First-principles data

formula & space group & system & method & remark & mean atomic volume [A^3/atom] & measured \\
\hline
KCaCO3F & P-6m2 & - & PBE & - & 14.9 & volume 14.34 Å³/atom (295 K, diffraction) \\
W$_3$Ag & P2/m, no. 10 & - & PBE & - & 16.4 & - \\
HfSiC$_2$ & P6$_3$mc, no. 186 & - & WC & - & 13.1 & - \\
In$_2$Sc$_3$N$_5$ & R$\bar{3}$m, no. 166 & - & PBEsol & - & 11.7 & - \\
Hf$_3$Zr$_3$N$_4$ & Cm, no. 8 & uniaxial strain ∥ [001]: -1% & PBEsol & - & 13.8 & - \\
HT-clinoenstatite MgSiO$_3$ & - & pressure: 2.5 GPa & rigid-ion Morse (force field) & - & 10.7 & MgSiO3 (Pbca) at ambient pressure: volume 10.42 Å³/atom (diffraction) \\
V2AlC MAX phase & P63/mmc & - & SevenNet-l3i5 (machine-learned potential) & - & 12.1 & - \\
Ga$_5$P$_2$As$_2$Sb & R3m, no. 160 & biaxial ε$_∥$ = -0.8%, (10$\bar{1}$0) plane & PET-MAD-S 1.6+D3(BJ) (machine-learned potential) & - & 22.3 & - \\
PbVN$_2$ & R$\bar{3}$m, no. 166 & pressure: 4 GPa & PBEsol & - & 12.2 & - \\
WSTe & R3m & - & PBE+D3(BJ) & - & 20.6 & - \\
Hf$_2$TiSnS$_8$ & Cm, no. 8 & - & MACE-MPA-0+D3(BJ) (machine-learned potential) & - & 21.0 & - \\
Sr$_2$AlBiO$_6$ & Fm$\bar{3}$m, no. 225 & pressure: 6 GPa & PET-MAD-S 1.6 (machine-learned potential) & - & 12.1 & - \\
MoPt2-type VNi$_2$ & - & - & PBE & - & 11.5 & volume 11.57 Å³/atom (diffraction) \\
Al2PAs & P3m1 & +1.5% uniaxial strain along [11-20] & r²SCAN & - & 21.9 & - \\
GeSi$_3$ & P2/m, no. 10 & - & PBE & - & 21.2 & - \\
zinc-blende GaP & F-43m & - & PBE & - & 20.8 & volume 20.24 Å³/atom (diffraction) \\
TiSi$_3$C$_4$ & P3m1, no. 156 & - & PBEsol & - & 11.0 & - \\
hexagonal YAlO$_3$ & - & - & PBEsol & - & 11.7 & volume 12.34 Å³/atom (diffraction) \\
ZnNb$_2$Se$_6$ & P4$_2$/mnm, no. 136 & pressure: 8 GPa & PBEsol & - & 21.4 & - \\
Pb$_6$OS$_5$ & C2/m, no. 12 & - & LDA & - & 23.5 & - \\
Pt2NCl & P42 & +1% biaxial strain in the (001) plane & PBE & - & 21.3 & - \\
Li$_3$Sb & P4/mmm, no. 123 & - & r²SCAN & - & 18.6 & Li3Sb (Fm-3m): volume 17.64 Å³/atom (diffraction) \\
W$_4$Hf$_3$Si$_5$ & Cm, no. 8 & biaxial ε$_∥$ = +0.75%, (001) plane & PBE & - & 16.9 & - \\
NaCu$_3$F$_7$ & C2/c, no. 15 & biaxial ε$_∥$ = -3%, (010) plane & PBE & doubtful & 12.4 & unstrained NaCu3F7 (C2/c): volume 12.06 Å³/atom (diffraction) \\
perovskite SrFeO$_3$ & - & - & PBE & - & 11.4 & - \\
Y2ScInN4 & P2/m & -1.6% biaxial strain in the (001) plane & PBEsol & - & 12.8 & - \\
ZnAl$_2$P$_2$I$_2$ & R3m, no. 160 & pressure: 2 GPa & rVV10 & - & 25.9 & - \\
SrV$_2$O$_6$ & Fm$\bar{3}$m, no. 225 & - & r²SCAN & - & 11.6 & SrV2O6 (Pnma): volume 12.49 Å³/atom (diffraction) \\
YAlPAs & Pmm2, no. 25 & pressure: 1 GPa & PBE & - & 26.7 & - \\
1T-HfSe$_2$ & P$\bar{3}$m1, no. 164 & biaxial ε$_∥$ = +1.5%, (0001) plane & rev-vdW-DF2 & - & 25.8 & - \\
SrInGa & Pnma, no. 62 & - & MACE-MPA-0 (machine-learned potential) & - & 27.1 & - \\
FeCoCdPb & P4mm, no. 99 & - & PBEsol & - & 16.2 & - \\